{"formula": "fcc Sr", "xc": "DFT (PBE)", "elastic modulus C33 [GPa]": 14.2, "elastic modulus C44 [GPa]": 12.6, "elastic modulus C66 [GPa]": 12.6, "experimental value": "C44 9.9 GPa (from measured phonon spectra)"}
{"formula": "SrSeO4", "sg": "P21/c", "xc": "vdW-DF3-opt2", "cell length a [Å]": 6.871, "unit-cell edge length b [Å]": 7.352, "c-axis length [Å]": 8.665, "β [°]": 127.13, "experimental value": "b = 7.34 Å (single crystal, single-crystal X-ray diffraction, on the paper's own axes)"}
{"formula": "spinel ZnCr2S4", "xc": "B3LYP", "remark": "the highest of several", "LO phonon frequency at Γ [cm⁻¹]": 386}
{"formula": "spinel Er2CdS4", "xc": "vdW-DF3-opt2", "cell length a [Å]": 11.114, "experimental value": "a = 11.1 Å (experimental value from ICSD)"}
{"formula": "CuCrO2", "sg": "R-3m", "xc": "rVV10", "remark": "in its own antiferromagnetic order", "net magnetization [μB/atom]": 0.00}
{"formula": "Ti2InC MAX phase", "xc": "B3LYP", "isotropic modulus of rigidity [GPa]": 99.1, "effective isotropic Young modulus Y [GPa]": 237, "aggregate Poisson's ratio": 0.197, "elastic modulus C11 [GPa]": 294, "elastic modulus C12 [GPa]": 68.7, "elastic modulus C13 [GPa]": 51.2}
{"formula": "Na2Te", "sg": "Fm-3m", "xc": "DFT-LDA", "formation enthalpy [eV atom⁻¹]": -0.93, "experimental value": "formation enthalpy -349.4 kJ/mol (298 K)"}
{"formula": "C16 Zr2Ni", "xc": "vdW-DF-cx", "V/N [Å^3/atom]": 17.8, "experimental value": "volume 18.47 Å³/atom (diffraction)"}